Simulation summary

[BLYP] O3PtSr (R-3, #148): computed min. direct gap = 1.509 eV
[DFT-PBEsol] CdHg2Se5Zn2 (R3m, #160), (11-20) surface plane, 8.4 Å film: computed min. direct gap = 1.083 eV
[r2SCAN-L] Au2BaSe4Si (I222, #23): computed min. direct gap = 1.460 eV
[DFT (LDA)] GaHgITe (P3m1, #156): computed min. direct gap = 0.692 eV
[DFT-HSE06] alpha-PbO2-type O2Ti: computed min. direct gap = 4.296 eV [observed: O2Ti (anatase, I41/amd): smallest direct gap 3.98 eV (experiment quoted from earlier work)]
[DFT-HSE06] Al2As5GaIn2 (C2, #5): computed min. direct gap = 1.535 eV
[HSE12] AuH2Li (R-3m, #166), (11-20) surface plane, 11.0 Å film (remark: doubtful: the k-points may have missed a band edge, or a crossing of bands): computed min. direct gap = 2.183 eV
[HSE12s] AsCuMg (P3m1, #156), (11-20) surface plane, 8.2 Å film: computed min. direct gap = 0.570 eV
[DFT-HSE06] As3Cd2KZn2 (R-3m, #166), (11-20) surface plane, 10.5 Å film: computed min. direct gap = 0.860 eV
[DFT-HSE06] HgS2SeZn2 (P3m1, #156), (11-20) surface plane, 6.0 Å film: computed min. direct gap = 2.547 eV
[r2SCAN+D4] Al3BNP3 (Cm, #8), (010) surface plane, 3.5 Å film: computed min. direct gap = 2.653 eV
[DFT-HSE06] B5N4P (I-4, #82), (100) surface plane, 9.0 Å film: computed min. direct gap = 2.644 eV